First-principles data

- BaCu2Al (R-3m): HSEsol volume per atom 22.7 Å^3/atom
- RaSnO3 (Pm-3m): PBEsol (remark: doubtful: two programs disagree under PBEsol) average high-frequency dielectric constant 5.622, zero-frequency electronic refractive index (directional average) 2.371
- RbSnP (R3m): HSE06 volume per atom 31.6 Å^3/atom
- PbZn4Te2Se3 (Cm): rev-vdW-DF2 volume per atom 28.3 Å^3/atom
- Ti2CO (R3m): WC calculated electronic band gap 0.00 eV
- Lu2C3N6 (R-3c): CAM-B3LYP volume per atom 15.5 Å^3/atom [experiment: volume = 15.13 Å³/atom (293 K, diffraction)]
- Cr6Al2GaC3 (C2/m): PBEsol formation enthalpy -0.17 eV atom⁻¹
- Ti6NbMoC4 (R3m): HSE06 calculated electronic band gap 0.00 eV